First-principles data

- MgInF<sub>5</sub> (C2/c, #15): r2SCAN E<sub>f</sub> -3.12 eV atom⁻¹
- Ca<sub>3</sub>Ag<sub>2</sub>Al<sub>7</sub> (R-3m, #166): r2SCAN net magnetic moment μ 0.00 μB/atom
- potassium monophosphide (P2<sub>1</sub>2<sub>1</sub>2<sub>1</sub>, #19): AMSET without the carriers' screening of phonons (r2SCAN's bands fitted to HSE06's, with spin-orbit coupling) AMSET-calculated hole mobility μ<sub>h</sub> at 600 K 2 cm²/(V s), AMSET power factor S²σ at optimal hole doping at 600 K 3.4 μW/(cm K²), S (AMSET, p = 10¹⁹ cm⁻³, T = 600 K) 458 μV K⁻¹, maximum p-type thermoelectric figure of merit at 600 K (assumed κ<sub>L</sub>) 0.16, AMSET hole mobility along the second-best axis at 600 K 1 cm²/(V s), 1/τ<sub>POP</sub> (holes, pure crystal, 600 K) 500.9 per ps
- quartz-type gallium arsenate(01-12) slab: r2SCAN γ<sub>surf</sub> 0.75 J/m²
- Ta<sub>5</sub>B<sub>6</sub>(101) slab (Cmmm, #65): r2SCAN work function 4.29 eV
- Zn<sub>2</sub>GeS<sub>4</sub> (I-42m, #121): HSE06 computed E<sub>g</sub> (direct) 3.60 eV, density 3.63 g/cm3, E<sub>hull</sub> (compound itself excluded from the hull) 17 meV/atom
- SmMn<sub>6</sub>Sn<sub>4</sub>Ge<sub>2</sub> (P6/mmm, #191): r2SCAN E<sub>f</sub> -0.25 eV atom⁻¹
- zinc tantalate (Pbcn, #60): HSE06 κ<sub>lat</sub> (a axis, 300 K, HSE06 BTE) 3.10 W/m-K, κ<sub>lat</sub> along the b axis at 300 K from the phonon Boltzmann equation in HSE06 2.36 W/m-K, c-axis κ<sub>l</sub> at T = 300 K obtained by solving the BTE at the HSE06 level 3.91 W/m-K, phonon mean free path at 50% cumulative lattice thermal conductivity at 300 K (BTE, HSE06) 19.8 nm, average isotopically pure lattice thermal conductivity at 300 K (BTE, HSE06) 3.16 W/m-K, proportion of heat-carrying phonon scattering due to 4-phonon interactions at 300 K (Peierls-Boltzmann equation, HSE06 hybrid functional) 10.4 %
- gallium antimonide: r2SCAN modulus of rigidity 35 GPa, E-modulus 86 GPa [experiment: shear modulus = 34 GPa (polycrystal, 298 K), Young's modulus = 85 GPa (polycrystal, 298 K)]
- Cd<sub>2</sub>Ge<sub>2</sub>AsP<sub>3</sub> (C2, #5): derived from AMSET without the carriers' screening of phonons (r2SCAN's bands fitted to HSE06's, with spin-orbit coupling), and from the phonons' Boltzmann equation (r2SCAN) dimensionless figure of merit at 600 K, optimized over hole concentration, with the phonon thermal conductivity scaled from 300 K 0.263
- scheelite-type calcium molybdate, temperature: 300: HSE06 c-axis κ<sub>l</sub> at T = 300 K obtained by solving the BTE at the HSE06 level 2.68 W/m-K [experiment: thermal conductivity = 3.8 W/(m K) (tetragonal, along c, 300 K)]
- delafossite PdCrO<sub>2</sub>(01-12) slab: r2SCAN γ<sub>surf</sub> 1.31 J/m²
- Bi<sub>2</sub>CuFeO<sub>6</sub> (R3, #146): HSE06, on the structure from r2SCAN+U, of the electrons alone, at long wavelengths refractive index anisotropy (Δn) 0.122, refractive index n 3.046
- cubic germanium telluride(111) slab (Fm-3m, #225): r2SCAN+rVV10 γ<sub>surf</sub> 0.40 J/m²
- LiCuAl<sub>2</sub>Te<sub>4</sub> (I-4, #82): HSE06 computed band gap 2.63 eV
- HfNiGe (Pnma, #62): r2SCAN E<sub>f</sub> -0.77 eV atom⁻¹
- Tl<sub>3</sub>AgTe<sub>2</sub> (P2<sub>1</sub>/c, #14): AMSET without the carriers' screening of phonons (r2SCAN's bands fitted to HSE06's, with spin-orbit coupling) relative contribution of polar optical phonons to hole scattering in the pure crystal at 600 K 93 %, p-type power factor anisotropy at 600 K (AMSET, best-axis peak over worst-axis value at the same doping) 2.0, peak thermoelectric power factor (PF) for holes along the most favorable axis calculated with AMSET at 600 K 8.7 μW/(cm K²), electrical conductivity σ computed with AMSET for 10¹⁹ cm⁻³ hole doping at 600 K 13 S/cm, AMSET-calculated mobility at 600 K for a hole concentration of 10¹⁹ cm⁻³ 8 cm²/(V s)
- PrRu2SiC (#63): r2SCAN density 8.08 g/cm3, E<sub>hull</sub> (compound itself excluded from the hull) -42 meV/atom, N(E<sub>F</sub>) 0.48 per eV per atom
- chalcopyrite magnesium silicon arsenide (I-42d, #122), temperature: 600, carriers: electrons, doping: 19: r2SCAN AMSET electron mobility along the second-best axis at 600 K 112 cm²/(V s), relative contribution of polar optical phonons to electron scattering in the pure crystal at 600 K 94 %, polar optical phonon scattering rate of electrons in the pure crystal at 600 K 40.0 per ps, AMSET carrier mobility at an n-type doping level of 10¹⁹ cm⁻³ and T = 600 K 74 cm²/(V s), n-type electrical conductivity from AMSET at a carrier density of 10¹⁹ cm⁻³ and T = 600 K 118 S/cm, n-type PF_max at 600 K (AMSET, best axis) 18.4 μW/(cm K²)
- RhBO<sub>3</sub> (R-3c, #167), temperature: 500: r2SCAN κ<sub>ph</sub> ∥ c (500 K, BTE, r2SCAN) 31.09 W/m-K
- lithium orthotantalate (P2/c, #13): HSE06 computed E<sub>g</sub> (direct) 6.39 eV, density 5.92 g/cm3, E<sub>hull</sub> (compound itself excluded from the hull) -20 meV/atom [experiment: Li3TaO4 (alloy, Fm-3m): smallest direct gap = 4.95 eV (diffuse reflectance)]
- AgMgGaTe<sub>3</sub> (Cm, #8): HSE06 atomic volume 31.9 Å3/atom
- Ca<sub>7</sub>Ge<sub>3</sub>N<sub>2</sub> (Cmmm, #65): r2SCAN density 3.28 g/cm3, E<sub>hull</sub> (compound itself excluded from the hull) -8 meV/atom, E<sub>coh</sub> 3.84 eV atom⁻¹, N(E<sub>F</sub>) 0.16 per eV per atom
- KCu<sub>3</sub>Te<sub>2</sub> (C2/m, #12): r2SCAN+rVV10 density 5.90 g/cm3, E<sub>hull</sub> (compound itself excluded from the hull) 25 meV/atom, E<sub>coh</sub> 3.44 eV atom⁻¹